PET-OMat-S (machine-learned potential) run on cubic Ir1 Ti1 V2 (F-43m) finished: G_Hill = 76.70 GPa, Young's modulus E in the Hill approximation = 204.2 GPa, elastic constant C11 = 346.5 GPa, elastic constant C12 = 129.6 GPa, elastic constant C44 = 60.65 GPa, Poisson's ratio from the Hill-averaged bulk and shear moduli = 0.331
HSE06 hybrid DFT run on NbNi4P2 (P42/mnm), (001) surface, 5.3 Å film (remark: doubtful: it includes the strain energy of another functional's geometry) finished: surface formation energy = 2.1 J/m^2
DFT-LDA run on fcc cobalt metal, Sc(Co) center, substituted fraction x = 1/27 (remark: doubtful: it includes the strain energy of another functional's geometry) finished: substitutional energy = -0.3 eV
OFR2 run on hexagonal Ba1 Pt1 Zn1 (P63/mmc) (remark: doubtful: it includes the strain energy of another functional's geometry) finished: formation energy per atom = -0.7 eV atom⁻¹
r2SCAN meta-GGA run on trigonal Al3 Pt2 (P-3m1), neutral V(Pt) center, supercell of 45 atoms finished: average nearest-neighbor outward relaxation at the defect site = -0.013 Å, displacement d_max of the most displaced host atom = 0.098 Å
DFT (PBEsol) run on Cs2ReFBr5 (I4mm), (100) surface, 3.7 Å film (remark: not the ground state) finished: ionization energy = 5.1 eV
PET-OMat-S (machine-learned potential) run on tetragonal Al1 Au3 Mn2 (P4mm), neutral V(Al) center, relative to the pure elements, supercell of 24 atoms finished: defect formation enthalpy ΔH_f = 1.1 eV
MS2 run on cubic Hg1 Pb3 Te4 (Pm-3m) (remark: doubtful) finished: DOS near E_F (about ±0.4 eV) = 0.379 states/eV per atom
r2SCAN+D3(BJ)-ATM run on Cu2CdSiSe4 (Pmn21), Ru substituting for Cd, 1 in 4 (remark: doubtful: it includes the strain energy of another functional's geometry) finished: substitutional energy = 2.9 eV
HISS run on tetragonal Cd1 F6 K2 Na1 (I4/m), (100) surface plane, 6.0 Å thick (remark: doubtful: the average over energy may be far from the value at the Fermi level itself, and can even change the other way) finished: DOS near E_F (about ±0.2 eV) = 0.910 states/eV per atom
r2SCAN meta-GGA run on wolframite-type magnesium molybdate (P2/c), (010) surface plane, 11.4 Å thick finished: CBM depth below vacuum = 4.0 eV
PET-OMAD-S (machine-learned potential) run on TiWMoAl (F-43m), (110) surface, 4.4 Å film finished: surface formation energy = 2.2 J/m^2
rVV10 run on 1T-PtS2 (P-3m1) finished: calculated maximum gap around the Fermi energy = 0.421 eV, calculated gap between the highest occupied and lowest unoccupied levels = 0.421 eV [experiment: band gap = 0.7 eV (powder, quoted from Hulliger)]
optB88-vdW run on monoclinic Br1 H1 In1 (C2/m), (110) surface plane, 12.7 Å thick (remark: doubtful: the cells may differ in a second way, such as a distortion that only some of them made, so their differences needn't come from the stated change) finished: ionization energy = 5.7 eV
r2SCAN+rVV10 run on trigonal Pb6 S5 Se1 (P-3m1), N(S) center (site 2 of 3), substituted fraction x = 1/15 (remark: doubtful: the moment doesn't fit the electron count, so bands are partly filled on this k-mesh) finished: calculated maximum gap around the Fermi energy = 0.427 eV, calculated gap between the highest occupied and lowest unoccupied levels = 0.000 eV
r2SCAN meta-GGA run on corundum-type divanadium trioxide (R-3c), Li(V) center, substituted fraction x = 1/16 finished: DOS near E_F (about ±0.4 eV) = 0.429 states/eV per atom, degree of spin polarisation around E_F = 99.36 %, M_tot per cell = 28 μB, highest spin magnetic moment among all atomic sites = 1.661 μB
HSE06 hybrid DFT run on half-Heusler TiPtGe (F-43m) finished: calculated maximum gap around the Fermi energy = 1.675 eV, calculated gap between the highest occupied and lowest unoccupied levels = 1.675 eV
r2SCAN meta-GGA run on chalcopyrite-type zinc germanium diphosphide finished: G_Hill = 55.36 GPa, Young's modulus E in the Hill approximation = 136.3 GPa, elastic constant C11 = 135.6 GPa, elastic constant C12 = 57.43 GPa, elastic constant C13 = 59.51 GPa, elastic constant C33 = 135.5 GPa
DFT (PBEsol) run on VNi2Al (Fm-3m), Sn substituting for Al, 1 in 8 finished: DOS near E_F (about ±0.4 eV) = 1.042 states/eV per atom
DFT-LDA run on orthorhombic Ag1 Br4 H2 Rb1 (I222) finished: calculated min. direct gap = 3.046 eV
HSE06 hybrid DFT run on BaMgAu2Zn2 (P-3m1), (10-10) surface, 3.9 Å film (remark: doubtful) finished: DOS near E_F (about ±0.2 eV) = 0.276 states/eV per atom
HSE06 hybrid DFT run on Co5Te6 (R-3) finished: DOS near E_F (about ±0.4 eV) = 0.399 states/eV per atom
DFT-LDA run on tetragonal Ag1 In3 P2 Te2 (P-4m2), Pb(In) center (next to 2 P and 2 Te), substituted fraction x = 1/12 (remark: doubtful: it includes the strain energy of another functional's geometry) finished: substitutional energy = 1.1 eV
r2SCAN meta-GGA run on hexagonal Al3 Cu1 Ti2 (P63/mmc), neutral V(Al) center, supercell of 36 atoms finished: DOS near E_F (about ±0.4 eV) = 0.541 states/eV per atom, degree of spin polarisation around E_F = -25.57 %, M_tot per cell = 12.42 μB, highest spin magnetic moment among all atomic sites = 0.960 μB